A two-dimensional structure of ordered AlSe0.5S0.5 (+6% biaxial strain in its plane) was studied in r2SCAN+D4, where its electron affinity equals 3.96 eV. Sn2Pb2SSe3 (Pm) (at 2 GPa) was studied in SCAN, where its computed band gap equals 0.77 eV. As measured, AlSb (F-43m) has a volume of 28.86 Å³/atom (diffraction). AlSb was studied in rSCAN, where its volume equals 29.5 Å³ per atom. Ba2SrTi3O9 (Cmmm) (-1.2% uniaxial strain along [100]) was studied in PBEsol, where its electron effective mass equals 0.55 electron masses. HfSi4CGe4 (R3m) was studied in r2SCAN, where its density of states within about 0.2 eV of the Fermi level equals 0.442 states/eV per atom. ZrTi2TaVN5 (Imm2) (-1.5% uniaxial strain along [001]) was studied in r2SCAN, where its density of states within about 0.2 eV of the Fermi level equals 0.442 states/eV per atom, its spin polarisation near the Fermi level equals 14.27 % and its largest spin moment on one atom equals 1.813 μB. Experiment gives LuBi2O4Br (P4/mmm) a volume of 16.82 Å³/atom (diffraction). LuBi2O4Br (P4/mmm) was studied in MACE-MPA-0 (machine-learned potential), where its volume equals 17.3 Å³ per atom. Within r2SCAN, Cu2Al2HfSnO8 (Imm2) is found to have a magnetic moment of 0.03 μB per atom. ordered Sn0.5Ge0.5 (P6_3mc) was studied in GFN1-xTB (tight binding), where its lowest optical phonon at the zone centre (negative if imaginary) equals 27.27 cm⁻¹. Experiment gives unstrained NaNbO3 (Pbcm) a volume of 11.89 Å³/atom (diffraction). T1-phase NaNbO3 (-1.5% biaxial strain in the (001) plane) was studied in SevenNet-0 (machine-learned potential), where its volume equals 12.1 Å³ per atom. Within PET-OMat-S (machine-learned potential), LaYAu2Bi4 (P4mm) is found to have a volume of 27.6 Å³ per atom. Within PET-OMAD-S (machine-learned potential), Si2CGe (P-4m2) (+2% biaxial strain in the (001) plane) is found to have a lowest optical phonon at the zone centre (negative if imaginary) of 170.5 cm⁻¹. Na3Hg2 (P4/mbm) was studied in r2SCAN (remark: doubtful), where its density of states within about 0.2 eV of the Fermi level equals 0.517 states/eV per atom. Ge2CO2 (I-4m2) (-3% biaxial strain in the (001) plane) was studied in LDA, where its energy relative to the unstrained cell equals 21.12 meV/atom and its mean in-plane stress, positive in tension equals -10.17 GPa. Within PBE+U, Zn2Cr2Nb2O9 (P1) is found to have a largest spin moment on one atom of 3.710 μB. WFeCo2P2 (Pmc2_1) was studied in MACE-MPA-0 (machine-learned potential), where its volume equals 11.3 Å³ per atom. Within PBEsol, AlTaO4 (C2/m) (-3.6% biaxial strain in the (001) plane, other dimensions held) (remark: doubtful) is found to have an energy relative to the unstrained cell of 50.15 meV/atom. Y2GeTiO6 (R32) was studied in PW91, where its volume equals 14.6 Å³ per atom. Within LDA, Ta2O5 (Cmmm) (+1.6% biaxial strain in the (001) plane) is found to have a longest distance from O to its first shell of neighbours of 2.214 Å and a strain normal to the (001) plane of -0.176 %. Within PBE, Mg4NiZnGe2 (P-3m1) is found to have a magnetic moment of 0.00 μB per atom. Within PBE+D3(BJ), GaAl2B3N6 (Amm2) is found to have a volume of 10.0 Å³ per atom. Ru2PtAgAl (I4mm) (+4.5% uniaxial strain along [110]) was studied in PBEsol (remark: doubtful), where its energy relative to the unstrained cell equals 15.30 meV/atom. Experimentally, GaP (F-43m) has an electron mass of 0.25 m_e (n-type, cyclotron mass, B along [100], pulsed-field cyclotron resonance). GaP (R-3m) (at 12 GPa) was studied in PBE, where its electron effective mass equals 0.27 electron masses. NdFe9Si4 (I4/mcm) was studied in PBE, where its volume equals 12.6 Å³ per atom.